Calculated properties

[r²SCAN] R-Nb2O5, -2% [001] uniaxial strain: mean atomic volume = 14 A^3/atom; vs lab value: unstrained Nb2O5 (C2/m): volume = 14.64 Å³/atom (diffraction)
[GGA-PBEsol] trigonal Be4CdMgTe6 in P3m1: directional harmonic mean hole mass ⟨1/mh*⟩⁻¹ = 0.385 m₀, Hill-averaged shear modulus GH = 24.93 GPa, aggregate Young's modulus Y (VRH) = 64.14 GPa, C11 = 84.71 GPa, C12 = 29.24 GPa